Q: What does DFT (r2SCAN) give for PdAuSb2 (P-3m1) (at 4 GPa)?
A: The change in volume is -3.527 %.

Task: estimate the MACE-MPA-0 (machine-learned potential) result for Y2SiCrO8 (I-4) (remark: without LO-TO splitting).
Answer: highest zone-center phonon 806 cm⁻¹

Task: estimate the RPA@PBEsol result for FeGeNi2 (Fm-3m) (remark: doubtful: it includes the strain energy of another functional's geometry).
Answer: formation energy -0.15 eV per atom
Experiment gives FeGeNi2 (alloy, Pm-3m) a formation enthalpy of -103.2 kJ/mol (high-temperature direct reaction calorimetry).

Task: estimate the DFT (r2SCAN) result for Au2In4Pb (I4mm).
Answer: formation energy -0.07 eV per atom

Q: What does r2SCAN+rVV10 give for C6H2Br2N2O (P212121) (at 2 GPa) (remark: doubtful)?
A: The hole mass (harmonic mean over directions) is 5.527 m_e.

Task: estimate the WC result for AgHBr2 (I4/mcm).
Answer: electron effective mass 0.19 electron masses

Q: What does optB86b-vdW give for As4Y3Zr (Cmmm)?
A: The formation energy is -1.50 eV per atom.

Task: estimate the DFT-PBEsol result for Na2TlInCl4 (Imma) (on the lattice of Na2TlInBr4).
Answer: electron effective mass 0.63 electron masses

Q: What does DFT (r2SCAN) give for Co3Ga (Pm-3m) (+2% (001) biaxial strain, out-of-plane dimension fixed)?
A: The calculated band gap is 0.00 eV.

Task: estimate the DFT (r2SCAN) result for MgRu4Ti3 (R-3m) (constrained to the MgTi3Fe4 lattice).
Answer: mean distance to the nearest neighbour 2.604 Å and mean distance from the Ru site to its 14 nearest neighbours 2.819 Å

Task: estimate the DFT (r2SCAN) result for ordered CaAl0.5Ga0.5N (Pmma) (remark: doubtful).
Answer: density of states within about 0.4 eV of the Fermi level 0.159 states/eV per atom

Q: What does r2SCAN+D4 give for OSb2Yb4 (I4/mmm)?
A: The electron effective mass is 0.17 electron masses.

Task: estimate the SevenNet-l3i5 (machine-learned potential) result for FeGaIr2PdTi2Zn (I212121) (uniaxially strained by +1.2% along [100]) (remark: doubtful: it relaxed to a cell whose proportions differ from the given one's by over 8%).
Answer: energy relative to the unstrained cell 0.307 meV/atom and uniaxial stress, positive in tension 0.504 GPa

Q: What does DFT (r2SCAN) give for Cd2HgSn2Te5 (Cm)?
A: The formation energy is -0.29 eV per atom.

Q: What does DFT-PBEsol give for As2V3 (P4/m) (-4.5% equibiaxial strain in (110))?
A: The lattice constant c is 3.104 Å, the density is 7.515 g/cm³, the mean distance to the nearest neighbour is 2.408 Å, the shortest distance from As to its first shell of neighbours is 2.350 Å, the longest distance from As to its first shell of neighbours is 2.737 Å and the strain normal to the (110) plane is 3.975 %.
In experiments on unstrained As2V3 (P4/m), a = 9.413, c = 3.336 Å (single crystal, X-ray diffraction).

Q: What does PET-OMat-S (machine-learned potential) give for Ba4Se3 (C2/m) (constrained to the Sr4Se3 lattice)?
A: The shear modulus (Hill average) is 12.12 GPa, the Young's modulus (Hill average) is 33.04 GPa, the Poisson's ratio (Hill average) is 0.364, the longitudinal speed of sound in a polycrystal is 3.272 km/s, the transverse speed of sound in a polycrystal is 1.515 km/s and the elastic Debye temperature is 154.8 K.

Task: estimate the hybrid DFT (HSE06) result for Mo4IrRhCu2 (P4/mmm).
Answer: formation energy 0.14 eV per atom

Q: What does optPBE-vdW give for Fe2Ni3Pd4 (C2/m)?
A: The magnetic moment is 0.99 μB per atom.

Q: What does DFT (r2SCAN) give for Ag7Ni (Fm-3m)?
A: The elastic constant C33 is 136.6 GPa, the elastic constant C44 is 54.79 GPa, the highest zone-centre vibration of the computed cell is 192.0 cm⁻¹, the Poisson's ratio (Hill average) is 0.358, the longitudinal speed of sound in a polycrystal is 3.956 km/s and the transverse speed of sound in a polycrystal is 1.860 km/s.

Q: What does DFT (r2SCAN) give for Co6Ta7 (R-3m) (at 1.5 GPa)?
A: The density of states within about 0.4 eV of the Fermi level is 0.965 states/eV per atom.

Task: estimate the DFT (r2SCAN) result for Li8Ni (I4/mmm).
Answer: formation energy 0.08 eV per atom

Task: estimate the DFT (r2SCAN) result for MnGa2Se4 (I-4) (-0.5% uniaxial strain along [001]).
Answer: volume 25.2 Å³ per atom
Measurements on unstrained MnGa2Se4 (I-4) find a volume of 24.76 Å³/atom (diffraction).

Task: estimate the DFT (LDA) result for Ge3Se8Sr2 (C2/m) (at 2 GPa).
Answer: volume 24.8 Å³ per atom

Q: What does DFT (LDA) give for FeNi4SnZn2 (P4/mmm) (remark: not the ground state)?
A: The bulk modulus is 188 GPa.